DFT results

[PET-OMat-S (machine-learned potential)] MgTiSe3 (R-3): Voigt–Reuss–Hill shear modulus = 24.16 GPa, Young's modulus E in the Hill approximation = 63.36 GPa, single-crystal elastic constant C11 = 94.29 GPa, single-crystal elastic constant C12 = 41.66 GPa, single-crystal elastic constant C13 = 36.82 GPa, single-crystal elastic constant C33 = 85.21 GPa
[PET-OMat-S (machine-learned potential)] K2SnMg2Te4 (C2/m): V/N = 35.8 Å3/atom
[SOGGA] Sc-Zn-Al compound Sc2ZnAl (Cmmm, #65): V/N = 18.3 Å3/atom
[rVV10] WOCl4 (I4, #79), +1% biaxial strain in the (001) plane: computed bandgap energy = 1.81 eV
[HSE06] rubidium potassium sodium fluoride Rb2K3NaF6 (C2, #5): maximum zone-centre phonon frequency ω_max of the modelled cell = 325.8 cm-1
[LAK] Zr3Ti6CN2 (C2/m, #12): DOS near EF (about ±0.4 eV) = 0.609 states/eV per atom
[HSE06] ZnCdSn2P3As (P1, #1), +1% biaxial strain in the (001) plane: minimum optical phonon frequency ω_min at the Γ point (imaginary modes negative) = 68.28 cm-1
[SevenNet-0 (machine-learned potential)] Ti-Ru compound TiRu2 (Fd-3m, #227), on the lattice of TiCo2 (remark: without LO-TO splitting): highest Γ-point phonon frequency = 466 cm-1
[PBEsol] titanium platinum tin silicide Ti4Pt4Sn3Si (Amm2, #38): minimum optical phonon frequency ω_min at the Γ point (imaginary modes negative) = 79.26 cm-1
[r²SCAN] Ti-Ta-W compound TiTaW4 (Cmmm, #65) (remark: without LO-TO splitting): highest Γ-point phonon frequency = 268 cm-1
[LAK] Pt-Ni-Ga compound PtNi2Ga (P4/mmm, #123): DOS near EF (about ±0.2 eV) = 0.419 states/eV per atom, Fermi velocity averaged over the Fermi surface = 3.683 10⁵ m/s, spin polarisation near the Fermi level = -46.38 %, largest local magnetic moment (spin contribution) = 0.606 Bohr magnetons
[HISS] W2TiSiC4 (P3m1, #156): minimum optical phonon frequency ω_min at the Γ point (imaginary modes negative) = 64.76 cm-1
[HSE06] yttrium gallium selenide Y3GaSe2 (Immm, #71), -2% biaxial strain in the (001) plane: computed bandgap energy = 0.00 eV
[r²SCAN] Mg2CdHg4S7 (R3m), +1.5% biaxial strain in the (0001) plane (remark: without LO-TO splitting): highest Γ-point phonon frequency = 374 cm-1
[r²SCAN+SOC] Ta-Ru compound Ta3Ru (Fm-3m, #225): V/N = 16.6 Å3/atom
[HLE17] calcium tin telluride CaSnTe2 (R-3m, #166): hole conductivity effective mass (directional harmonic mean) = 0.292 m_0
[r²SCAN] chalcopyrite CuBSe2, +1.5% biaxial strain in the (001) plane, other dimensions held: minimum optical phonon frequency ω_min at the Γ point (imaginary modes negative) = 76.20 cm-1, ε∞ (isotropic average) = 8.837, directionally averaged long-wavelength refractive index = 2.973
[HSE06] Ti2Sn (I4/mmm), +3.6% shear strain between [001] and [100]: minimum optical phonon frequency ω_min at the Γ point (imaginary modes negative) = 186.0 cm-1
[r²SCAN] ruthenium boride RuB (P63/mmc, #194): DOS near EF (about ±0.2 eV) = 0.741 states/eV per atom, Fermi velocity averaged over the Fermi surface = 4.013 10⁵ m/s
[r²SCAN] Al5PAsSb3 (R3m): conduction-band effective mass = 0.16 m_0
[PBEsol] Sr-Cu-In compound SrCu2In2 (I4/mmm, #139), on the lattice of SrIr2In2: ρ0 × λ (∥ c) = 15.88 10⁻¹⁶ Ω m²
[evGW0@r²SCAN] rubidium calcium tantalum oxide RbCa2TaO5 (Immm, #71): computed direct gap Eg,dir = 5.687 eV
[HSE06] calcium niobium oxide CaNb2O6 (C2/m, #12), -0.5% biaxial strain in the (001) plane: V/N = 13.7 Å3/atom; vs observed: unstrained CaNb2O6 (Pbcn): volume 12.41 Å³/atom (diffraction)
[vdW-DF-C09] LaH2I (R-3m, #166), +4.5% shear strain between [11-20] and [1-100]: minimum optical phonon frequency ω_min at the Γ point (imaginary modes negative) = 36.03 cm-1